When rutile HfO₂ (+3.6% uniaxial strain along [100]) is calculated with DFT-PBEsol (remark: doubtful), the static dielectric constant is 27.0. In the lab, HfO2 (phase not stated) shows a static permittivity of 25 (gate dielectric).
When PbF₂ (#225) (started as fluorite) is calculated with DFT-PBEsol (remark: doubtful), the static dielectric constant is 26.7. When PbF2 (Fm-3m) is measured, the static permittivity is 29.3 (cubic, temperature doubtful, printed as about 20 K).
We ran DFT-r2SCAN on wurtzite GaN (#186) (+1% biaxial strain in the (0001) plane) and found that its static dielectric constant is 10.1. Experiment gives unstrained GaN (P63mc) a static permittivity of 8.9 (300 K).
When LiBPbO₄ (#82) is calculated with DFT-r2SCAN, the static dielectric constant is 10.5.
When Li₂NbBiO₆ (#148) (+2.25% biaxial strain in the (0001) plane, other dimensions held) is calculated with DFT-PBE, the static dielectric constant is 57.6.
When Li2PdO2 (Immm) (+1% biaxial strain in the (100) plane) is calculated with DFT-PBE, the static dielectric constant is 12.1.
We ran DFT-PBEsol on TiGeO₄ (#65) (at 2.5 GPa) (remark: doubtful) and found that its static dielectric constant is 55.0.
When HfZrO4 (P-4m2) is calculated with DFT-PBEsol, the static dielectric constant is 55.3. As measured, Hf0.5Zr0.5O2 (orthorhombic Pca2_1 (ferroelectric), Pca21) has a static permittivity of 32 (film, 10 nm, 300 K, capacitance-electric field measurement).
When YSc₂InN₄ (#119) (+1.5% biaxial strain in the (001) plane) is calculated with DFT-PBEsol (remark: doubtful), the static dielectric constant is 147.7.
When wurtzite AlAs (P63mc) (+2% biaxial strain in the (0001) plane) is calculated with DFT-PBE (remark: doubtful), the static dielectric constant is 11.9. When unstrained AlAs (F-43m) is measured, the static permittivity is 10.06 (300 K, derived from the measured refractive index).
When alpha-Li₂O is calculated with DFT-PBE, the static dielectric constant is 7.6. Measurements on it find a static permittivity of 6 (at 7-15 GHz, before irradiation, microwave cavity perturbation).
We ran DFT-PBEsol on MgZnO₂ (#156) (+1.5% uniaxial strain along [11-20]) and found that its static dielectric constant is 7.7.
We ran DFT-PBEsol on BaCaF4 (R-3m) and found that its static dielectric constant is 12.4.
When MgZn3O4 (P3m1) (-1.2% biaxial strain in the (0001) plane) is calculated with DFT-PBE (remark: doubtful), the static dielectric constant is 8.8.
We ran DFT-PBEsol on ScAlN₂ (#156) (on the lattice of GaAlN2) and found that its static dielectric constant is 10.3.
When GaP (#166) (at 12 GPa) is calculated with DFT (LDA), the static dielectric constant is 12.6. In experiments on GaP (cubic, F-43m) at ambient pressure, the static permittivity is 11.1.
We ran DFT-PBEsol on rhombohedral LiNbO₃ (#161) (+1.6% uniaxial strain along [0001]) and found that its static dielectric constant is 36.7. In experiments on unstrained LiNbO3 (R3c), the static permittivity is 28 (single crystal, 298 K, component along modulating field).
When Li2ClI (R-3m) (-3.6% biaxial strain in the (10-10) plane) is calculated with DFT (LDA), the static dielectric constant is 16.7.
When YInAl₂N₄ (#10) is calculated with DFT-PBEsol, the static dielectric constant is 32.8.
When InAlN₂ (#156) (on the lattice of GaAlN2) is calculated with DFT-PBEsol, the static dielectric constant is 8.8.
We ran DFT-PBE on GaAl₄P₅ (#119) (+1% biaxial strain in the (001) plane, other dimensions held) and found that its static dielectric constant is 11.1.
When K2NiF4-type Ba₂ZrO₄ is calculated with DFT-PBE (remark: doubtful), the static dielectric constant is 40.4.
When cubic SrCl₂ (-1% biaxial strain in the (001) plane) is calculated with DFT-PBE, the static dielectric constant is 8.2. In the lab, unstrained SrCl2 (Fm-3m) shows a static permittivity of 9.2 (at 3.75 MHz).
When wurtzite MgTe (-1% biaxial strain in the (0001) plane) is calculated with DFT-PBE, the static dielectric constant is 7.9. In experiments on unstrained MgTe (β, wurtzite, P63mc), the static permittivity is 6.1.
When pyrite-type PtP2 (Pa-3) (+3% biaxial strain in the (001) plane) is calculated with DFT-PBEsol, the static dielectric constant is 24.1.
When InGa₂ScN₄ (#156) (-0.5% uniaxial strain along [0001]) is calculated with DFT-PBEsol (remark: doubtful), the static dielectric constant is 12.2.
When ferruccite (NaBF4) (Cmcm) (+2% biaxial strain in the (001) plane) is calculated with DFT-PBE, the static dielectric constant is 5.6.
We ran DFT-PBEsol on Cu₂GaAlO₄ (#10) and found that its static dielectric constant is 10.0.
We ran DFT-PBEsol on Li₂BrI (#160) and found that its static dielectric constant is 5.0.
We ran revPBE+D3(BJ) on Li₂ClBr (#156) (+1% biaxial strain in the (0001) plane) and found that its static dielectric constant is 4.6.
We ran DFT-PBEsol on Cu₂ScAlO₄ (#164) (on the lattice of Cu2GaAlO4) and found that its static dielectric constant is 11.5.
When LaCuOS (#129) (+1% biaxial strain in the (110) plane) is calculated with DFT-PBE, the static dielectric constant is 26.2.